Simulation summary

r²SCAN+rVV10 run on C₅H₄ (space group #1) finished: shear modulus = 21 GPa, Young's modulus = 53 GPa
DFT-r2SCAN run on PtGe2 (space group Pnnm) finished: energy of formation = -0.32 eV/atom
r²SCAN, with a whole hole run on Na₂Mg₃Pb₂ (space group #72), element: Mg, hole: whole finished: first inflection of the Mg K edge with a whole hole = 1304.2 eV, first peak of the Mg K edge with a whole hole = 1306.4 eV, cross-section at the first peak of the Mg K edge with a whole hole = 0.227 Mb, tallest peak of the Mg K edge with a whole hole = 1306.4 eV
G0W0@r²SCAN (with r²SCAN's spin-orbit coupling added) run on Na₄SnTe₄ (space group #114) finished: theoretical least direct gap by G0W0 with spin-orbit coupling = 2.18 eV, theoretical excess of the least direct gap over the band gap by G0W0 with spin-orbit coupling = 0.00 eV
DFT-r2SCAN run on BaPd5Bi3 (space group Cmcm), (130) surface finished: work function = 3.91 eV
DFT-r2SCAN run on PdVSe4 (space group P63/mmc) finished: bulk modulus = 40 GPa
DFT-r2SCAN run on Zr₂WN₄ (space group #65) finished: density = 7.90 g/cm³, cohesive energy = 6.77 eV/atom, states at Fermi level = 0.36 per eV per atom
DFT-r2SCAN run on ErNi₄B (space group #191) (remark: 4f levels left out) finished: theoretical band gap = 0.00 eV
DFT-r2SCAN run on Cs₂KOsO₆ (space group #42) finished: theoretical band gap = 1.23 eV
r²SCAN+rVV10 run on HgReCl₆ (01-12) (space group #148) finished: surface energy = 0.26 J/m2
r²SCAN+U run on Ca4NiO5 (space group Pmn21) finished: net moment = 0.00 μB/atom
r²SCAN+rVV10 run on GaSnSb (11-23) (space group #194) finished: work function = 4.35 eV
r²SCAN+U+rVV10 run on K4AgCuSiF12 (space group I41md) finished: largest atomic moment = 0.83 μB, magnetisation = 0.00 T, lead of parallel spins over the best other order = -34 meV per magnetic atom
DFT-r2SCAN run on Cr₈Ru₁₆CuAl₇ (space group #225) finished: density = 9.09 g/cm³, energy above competing phases = 50 meV/atom, cohesive energy = 5.20 eV/atom, states at Fermi level = 0.96 per eV per atom
DFT-r2SCAN run on Ca₃Fe₃As₅P (space group #2) finished: net moment = 0.00 μB/atom
DFT-r2SCAN run on ZnIn₂SiN₄ (space group #111) finished: volume = 12.7 Å³/atom
DFT-r2SCAN run on LaBiFe₂O₆ (space group #146) finished: bulk modulus = 140 GPa
DFT-r2SCAN run on Mg₄TaN₄ (space group #12) finished: density = 5.19 g/cm³, energy above competing phases = 70 meV/atom, cohesive energy = 4.84 eV/atom, states at Fermi level = 0.07 per eV per atom
PBEsol+DMFT at 600 K run on SnV₂O₆ (space group #162) finished: magnetic ions' share of the states at the poorer edge of the gap by DMFT, taken as 0 if there is no gap or a wide band sets it = 0.00 %
DFT-r2SCAN run on LaPtAu (space group #189) finished: bulk modulus = 106 GPa
DFT-r2SCAN run on Ta₄Ge (space group #3) finished: energy of formation = -0.14 eV/atom
DFT-r2SCAN run on MnAl3Ge (space group I4/mmm) finished: net moment = 0.00 μB/atom
DFT-HSE06 run on Zr₃GeO₈ (space group #215) finished: theoretical least direct gap = 5.80 eV, density = 6.12 g/cm³
r²SCAN+rVV10 run on GaP₃N₆ (space group #43) finished: volume = 10.8 Å³/atom
r²SCAN+rVV10 run on BeGe₂P₂ (space group #164) finished: density = 3.88 g/cm³, energy above competing phases = 172 meV/atom, cohesive energy = 3.92 eV/atom, states at Fermi level = 0.17 per eV per atom
r²SCAN+rVV10 run on SbI₂Cl (space group #2) finished: bulk modulus = 9 GPa
r²SCAN+D4 run on arsenic telluride (As₂Te₃) (space group #206), (100)-oriented surface finished: surface energy = 0.30 J/m2
r²SCAN+rVV10 run on Cu3ScO3 (space group P-1) finished: theoretical least direct gap = 0.98 eV
DFT-r2SCAN run on Sr₅GeAs₂ (space group #14), spin polarisation off finished: density = 3.97 g/cm³, cohesive energy = 3.38 eV/atom
DFT-r2SCAN run on FeSi-type manganese monosilicide (111) finished: surface energy = 2.07 J/m2
DFT-r2SCAN run on gamma′-vanadium pentoxide (100) finished: surface energy = 0.25 J/m2
DFT-r2SCAN run on palladium monotelluride (PdTe) (space group #160) finished: volume = 22.7 Å³/atom; vs experiment: PdTe (P63/mmc): volume 21.17 Å³/atom (diffraction)